With r2SCAN, we obtain for LuIrBe (space group #187) a density ρ of 12.48 g/cm^3, a cohesive energy (E_coh) of 5.81 eV/atom and a N(EF) of 0.454 per eV per atom.
Calculations on CuCrO4 (space group #15) with r2SCAN+U yield a max. atomic moment of 0.61 Bohr magnetons, a magnetisation μ0M of 0.00 T and an energy gain of the FM state over the most stable alternative spin configuration of -1 meV per magnetic atom.
When LaFeO3 (Pnma) is measured, the volume is 12.14 Å³/atom (275 K, diffraction). Calculations on LaFeO3 (space group #204) with r2SCAN+U yield a mean atomic volume of 12.2 Å³/atom.
With r2SCAN, we obtain for Li3YCl6 (space group #162) a heat of formation of -2.24 eV/atom.